TaS2 (tantalum disulfide) [Cm] was studied in DFT-LDA, where its volume equals 18.3 Å³ per atom. Experiment gives TaS2 (Fmm2) a volume of 35.06 Å³/atom (diffraction).
Sn2Au2Ca [P2_1/m] was studied in PET-OMat-S (machine-learned potential) (remark: without LO-TO splitting), where its highest Γ-point phonon frequency equals 163 cm⁻¹.